Calculated properties

Compound; Symmetry; Functional; E_form [eV atom⁻¹]; observed
Cu8B24S13; #1; r2SCANh; -0.4; -
GaBePtMn; #119; DFT-r2SCAN; -0.4; -
LiAgO2; P42/mmc; DFT-r2SCAN; -0.9; -
Mn3SrBaAs4; #38; DFT-r2SCAN; -1.0; -
Lu4Pr2O9; #8; DFT-r2SCAN; -3.7; -
BiNa3S3; #161; DFT-PBE; -0.9; -
ZrGeSi; I41/amd; DFT-r2SCAN; -0.6; -
Na2ZrO3 (sodium zirconium oxide); #12; r2SCAN+rVV10; -2.8; Na2ZrO3 (C2/c): formation enthalpy -1686 kJ/mol (powder, 298.15 K, hydrofluoric-acid solution calorimetry)
ZrY2CaO6; #146; DFT-PBEsol; -3.5; -
GdNaSe2; #166; DFT-r2SCAN; -2.0; -
double perovskite TaLuCa2O6; -; DFT-PBE; -3.2; -
MnNiNaO4; #166; DFT-r2SCAN; -1.5; -
RhLiSe2; #164; r2SCAN+rVV10; -0.9; -
TaCr2O6; #136; DFT-r2SCAN; -2.6; -
Sr2MnO4F2·H2O; #113; r2SCAN+U; -2.3; -
arsenopyrite iron arsenide sulfide; -; DFT-r2SCAN; -0.4; -